First-principles data

According to r2SCAN, Hf4GaC2 (Cmcm) has a volume of 15.7 Å³ per atom. According to phonons alone in r2SCAN, at 300 K, Cu4 Mg1 Nd1 (F-43m) has a mean free path of electrons at 300 K in r2SCAN, with any correction for spin-orbit coupling of 7.2 nm and a phonon-limited resistivity at 300 K of 20.00 μΩ cm. According to r2SCAN+DMFT at 600 K with a fixed double counting, Fe7Pt (Im-3m) has a daylight transmittance of a metal's 10 nm film by DMFT of 19 %, a paramagnet's gap in DMFT's optics of 0.0 eV, a weight of the conductivity under 0.5 eV by DMFT, as a share of the bands' of 60 %, an absorption coefficient at 5000 nm by DMFT of 37.2 per μm, a reflectance at 5000 nm by DMFT of 88 % and a solar absorptance of a flat surface by DMFT of 29.3 %. According to r2SCAN+rVV10, As1 Br2 Na5 S4 (120) (Amm2) has a surface energy of 0.32 J/m². At the r2SCAN level, B3 Ir1 (10-11) (P6<sub>3</sub>/mmc) shows a surface energy of 1.88 J/m². According to Boltzmann equation in PET-MAD, on a structure that the potential relaxed and DFT didn't, Hf1 Li2 O3 (Cmmm) (temperature: 300) has a share of the lattice thermal conductivity that is tunnelling between modes at 300 K by the Boltzmann equation in a learned potential of 3.51 %, a share of the heat-carrying phonons' scattering that is by four-phonon collisions at 300 K by the Boltzmann equation in a learned potential of 12.2 %, a free path beyond which half of the heat is carried at 300 K by the Boltzmann equation in a learned potential of 57.8 nm, a lattice thermal conductivity along a at 300 K by the Boltzmann equation in a learned potential of 14.94 W/(m K), a lattice thermal conductivity along b at 300 K by the Boltzmann equation in a learned potential of 5.05 W/(m K) and a lattice thermal conductivity along c at 300 K by the Boltzmann equation in a learned potential of 15.62 W/(m K). According to r2SCAN+rVV10, Ca1 H1 I1 S1 (P6<sub>3</sub>mc) has a calculated band gap of 4.06 eV. According to r2SCAN, Ru1 Sc1 Zn2 (Fm-3m) has a net moment of 0.00 μB per atom. At the r2SCAN level, CdGaSbTe (R3m) shows a lattice thermal conductivity along a at 300 K by the Boltzmann equation in r2SCAN of 7.96 W/(m K), a lattice thermal conductivity along b at 300 K by the Boltzmann equation in r2SCAN of 7.96 W/(m K), a lattice thermal conductivity along c at 300 K by the Boltzmann equation in r2SCAN of 6.20 W/(m K), a free path beyond which half of the heat is carried at 300 K by the Boltzmann equation in r2SCAN of 60.9 nm, a mean lattice thermal conductivity with one isotope of each element at 300 K by the Boltzmann equation in r2SCAN of 7.52 W/(m K) and a share of the heat-carrying phonons' scattering that is by four-phonon collisions at 300 K by the Boltzmann equation in r2SCAN of 19.2 %. At the rev-vdW-DF2 level, Ba1 Ga1 Ge1 (P6<sub>3</sub>/mmc) shows a density of 5.56 g/cm³, an energy above competing phases of -10 meV/atom and a states at Fermi level of 0.52 per eV per atom. According to r2SCAN, Fe3 Mn3 O16 P4 (021) (P2<sub>1</sub>) (remark: perhaps lowered by a distortion) has a surface energy of 0.61 J/m². According to r2SCAN, Co3B2 (P4/mbm) has a net moment of 0.81 μB per atom. At the r2SCAN level, Ba1 O6 Te1 Zr1 (10-12) (P-31c) shows a surface energy of 0.81 J/m². According to r2SCAN+rVV10, Nb2 O6 Pb1 (C2/c) has an energy of formation of -2.65 eV per atom. According to r2SCAN, Be1 Ge1 P1 Sb1 (Cc) has a bulk modulus of 72 GPa. According to r2SCAN+rVV10, Cu1 P1 Se3 Tl1 (100) (P2<sub>1</sub>/c) has a surface energy of 0.22 J/m². According to r2SCAN, alpha-GaPO4 (P3121) has an energy of formation of -2.31 eV per atom. Measurements on it find a formation enthalpy of -1413 kJ/mol, or -2.441 eV/atom (trigonal). At the r2SCANh level, Li4 Se4 Sn1 (Pmn2<sub>1</sub>) (non-spin-polarized) shows a calculated least direct gap of 2.88 eV and a density of 3.80 g/cm³. Measurements on Li4 Se4 Sn1 (orthorhombic, Pnma) find a density of 3.791 g/cm³ (single crystal, calculated from X-ray cell). At the PBEsol, harmonic level, Ni1 Sm1 Tl1 (P-62m) (element: Ni) shows a root-mean-square displacement of Ni along one axis at 298 K by PBEsol of 0.102 Å. At the r2SCAN with independent particles and HSE06's gap, at long wavelengths level, byströmite (MgSb<sub>2</sub>O<sub>6</sub>) shows a long-wave birefringence by independent particles of 0.081 and a long-wave refractive index by independent particles of 1.89. As measured, it has a refractive index of 1.885 (bystromite, at 589 nm). According to HSE06+D3, Sb2SeS2 (P21/m) (no spin) has a volume of 24.1 Å³ per atom. According to HSE06, In2 O7 V2 (C2/m) has a calculated least direct gap of 2.27 eV and a calculated band gap with spin-orbit coupling of 2.08 eV. At the HSE06 level, Cr2 Mn1 S2 Se2 (F-43m) shows a calculated least direct gap of 2.03 eV. According to r2SCANh, α-MnMoO<sub>4</sub> has a volume of 14.2 Å³ per atom. In the lab, MnMoO4 (C2/m) shows a volume of 14.23 Å³/atom (diffraction). According to r2SCAN, N4 Ta1 Ti4 (I4/m) (remark: with spin-orbit coupling) has an energy above competing phases of 42 meV/atom. According to HSE06, SiTeS (Pbam) has a calculated band gap of 2.53 eV. At the r2SCAN+rVV10 level, Ga1 Ge1 H1 Sr1 (P3m1) shows a bulk modulus of 55 GPa. At the r2SCAN level, ordered Hf<sub>0.5</sub>Ti<sub>0.5</sub>N (P4/mmm) shows a bulk modulus of 283 GPa. According to Slack's formula on r2SCAN's elastic constants, Mg2Si5N8 (Cc) has a lattice thermal conductivity at 300 K by Slack's formula of 19.4 W/(m K). According to HSE06, Fe2 La2 Te5 (Cmc2<sub>1</sub>) has a calculated band gap of 0.59 eV. At the r2SCAN level, ilmenite-type ZnTiO<sub>3</sub> (R-3) shows a calculated least direct gap of 3.50 eV. Measurements on it find a band gap of 3.1 eV. According to r2SCAN, Co4 Fe2 Ga1 Si1 (01-18) (R-3m) has a work function of 4.73 eV.